In4NAs3 in P3m1, no. 156 | GFN1-xTB (tight binding) | cell volume per atom 24.8 Å³/atom
CrSb2 in I4/mcm, no. 140 | OFR2 | cell volume per atom 19.9 Å³/atom [measured: CrSb2 (Pnnm): volume 22.59 Å³/atom (diffraction)]
K3NaS2 in P-4m2 | HSE06 | cell volume per atom 31.6 Å³/atom
Cs2SnCl5I in I4mm | N12 | cell volume per atom 36.3 Å³/atom
V4N3 in I4/mmm, no. 139 | HSE06 | cell volume per atom 9.1 Å³/atom
TiPdGe in P-62m, no. 189, (0001)-plane biaxial strain: +1.2% | LDA | cell volume per atom 15.0 Å³/atom [measured: unstrained TiPdGe (P-62m): volume 15.52 Å³/atom (293 K, diffraction)]
Ca2CdWO6 in R3 | r2SCAN+D3(BJ)-ATM | cell volume per atom 13.0 Å³/atom
MgLa2Y in P4mm, -1.6% biaxial strain in the (001) plane | r2SCAN | cell volume per atom 32.6 Å³/atom
ordered AgTe0.25S1.75 in P1, no. 1 | PET-OMat-S (machine-learned potential) | cell volume per atom 24.1 Å³/atom
RbNaSe in P4/nmm, no. 129 | r2SCAN+D4 | cell volume per atom 30.8 Å³/atom
ordered Hg0.5Zn0.5Se in R3m, no. 160 | PBEsol | cell volume per atom 25.5 Å³/atom
Al2B2AsBi3 in C2, no. 5 | SevenNet-0 (machine-learned potential) | cell volume per atom 24.0 Å³/atom